Co3NiCu (space group R3m, #160) by SevenNet-0 (machine-learned potential) -> min. optical phonon freq. at Γ (imag. as negative) 63.94 cm⁻¹
AlTaO4 (space group I41md, #109), -1.5% biaxial strain parallel to (001) by HSE06@PBE -> theoretical Eg (direct) 4.498 eV
RuNi7Si4 (space group P-3m1, #164) by WC (remark: doubtful: the average over energy may be far from the value at the Fermi level itself, and can even change the other way) -> DOS within ~0.4 eV of EF 0.545 states/eV per atom
h-BN (space group P63/mmc) by DFT (LDA) -> volume per atom 8.7 A^3/atom; vs expt.: volume = 9.04 Å³/atom (diffraction)
InBN2 (space group P3m1, #156) by LAK -> conduction-band effective mass 0.22 m0
LiCaHSiO4 (space group P21, #4) by revPBE -> theoretical band gap 5.28 eV
Mn2SeTe (space group P3m1) by rev-vdW-DF2 (remark: not the ground state; doubtful) -> DOS within ~0.2 eV of EF 0.387 states/eV per atom, spin polarization near EF -43.39 %
ScAgCl4 (space group P2/m, #10) by PET-OMat-S+D3(BJ) (machine-learned potential) -> volume per atom 24.6 A^3/atom
Mg2Zn2S3Se (space group P3m1, #156), -1.6% biaxial strain parallel to (0001) by GLLB-SC -> theoretical band gap 3.30 eV
Hg2SSe (space group Cm, #8), -1.2% biaxial strain parallel to (001) by DFT-PBEsol -> theoretical band gap 0.00 eV
Al6P5As (space group P3m1, #156), (0001) in-plane biaxial strain of +2%, no out-of-plane cell relaxation by DFT-PBEsol -> min. optical phonon freq. at Γ (imag. as negative) 56.21 cm⁻¹, mean electronic dielectric constant ε∞ 8.627
GeSc2Se2Te2 (space group I-4m2, #119), -2.4% biaxial strain parallel to (001) by DFT-r2SCAN -> conduction-band effective mass 0.45 m0
Fe2AsI, sheet, uniaxial strain of +1% in the sheet plane, transverse to the shortest primitive vector by DFT-PBE -> average nearest-neighbor distance ⟨dNN⟩ 2.513 Å, thickness between the outermost atoms 3.667 Å, smallest first-neighbour distance of iodine 2.756 Å, longest center-to-vertex distance in the I coordination polyhedron 2.756 Å, in-plane lateral strain -0.501 %
alpha-Sn (space group Fd-3m) by DFT-PBEsol -> bulk modulus 42 GPa; vs expt.: bulk modulus = 43 GPa (diamond cubic (alpha))
Sn13Si3 (space group P3m1, #156) by DFT-PBEsol -> formation energy from the elements 0.12 eV/atom
BaAlSiH (space group P3m1, #156), +2% biaxial strain parallel to (10-10) by HSE06@PBE -> theoretical band gap 1.08 eV
Fe2Mo (space group P63/mmc, #194) by DFT-PBE (remark: doubtful) -> net spin moment 0.39 μB per atom
cubic double perovskite Ba2YNbO6 by DFT-PBE -> volume per atom 15.5 A^3/atom; vs expt.: volume = 14.99 Å³/atom (diffraction)
Ru2Cl5Br (space group Amm2), -1.5% biaxial strain in the (001) plane by PBE+D3(BJ) -> unit-cell edge length a 5.569 Å, lattice parameter b 10.37 Å, unit cell dimension c 6.256 Å, ρ_calc 4.221 g/cc, average nearest-neighbor distance ⟨dNN⟩ 2.368 Å, smallest first-neighbour distance of bromine 2.481 Å
MnCrF4 (space group Cmmm, #65) by DFT-PBEsol -> formation energy from the elements -2.18 eV/atom
Zr3Ga2 (space group P4/mbm, #127) by DFT-PBEsol -> DOS within ~0.2 eV of EF 1.078 states/eV per atom
Ge3Si7 (space group Cm, #8), +1% biaxial strain parallel to (100) by GFN1-xTB (tight binding) -> volume per atom 22.9 A^3/atom
2H-WSSe, strained +1.8% in shear between [0001] and [11-20] by DFT-HSE06 -> theoretical band gap 1.29 eV; vs expt.: WSSe (P3m1): optical gap = 1.9 eV (film, 1 layer, 0 K, photoluminescence)
beta-tridymite SiO2 (space group P63/mmc, #194), -2.4% uniaxial strain parallel to [11-20] by LAK -> conduction-band effective mass 0.61 m0; vs expt.: SiO2 (amorphous): electron mass = 0.5 m_e (film, tunnelling effective mass, thermally grown thin oxide, Fowler-Nordheim tunnelling)
Sr2HfTiO6 (space group P4/mmm) by DFT-PBE -> volume per atom 13.2 A^3/atom
Mn2NiAuSb2 (space group R3m, #160), -1% biaxial strain parallel to (0001) by DFT-PBE -> DOS within ~0.2 eV of EF 0.258 states/eV per atom, spin polarization near EF 38.44 %, maximum local spin moment 4.038 Bohr magnetons, E(ε) − E(0) 1.851 meV atom⁻¹, average in-plane normal stress (+ tensile, − compressive) -1.401 GPa
ErCo9Si2 (space group I41/amd, #141) by DFT-PBE -> unit-cell edge length a 9.625 Å, unit cell dimension c 6.257 Å
PbSnO2, sheet, +2% uniaxial strain in its plane, at right angles to a shortest lattice vector by MS2 -> conduction-band effective mass 0.47 m0
NdAuPb (space group P63mc) by DFT-PBEsol -> ρ_calc 11.96 g/cc, average nearest-neighbor distance ⟨dNN⟩ 2.942 Å, unit-cell edge length a 4.791 Å, unit cell dimension c 7.661 Å, average Pb-site bond length (3 nearest neighbors) 2.857 Å
CuPt-ordered Ga2AsSb (space group R3m, #160) by DFT-PBEsol -> volume per atom 25.6 A^3/atom
Mo2V2S7Te (space group P3m1, #156), +1% biaxial strain parallel to (0001) by PBE+D3(BJ) -> lattice strain Δd/d0 of the (0001) planes -0.657 %
GaAlO3 (space group R-3, #148), at p = 3 GPa by DFT-PBEsol -> unit-cell edge length a 4.867 Å, unit cell dimension c 13.20 Å, ρ_calc 5.325 g/cc, average nearest-neighbor distance ⟨dNN⟩ 1.875 Å, smallest first-neighbour distance of oxygen 1.867 Å, longest center-to-vertex distance in the O coordination polyhedron 2.093 Å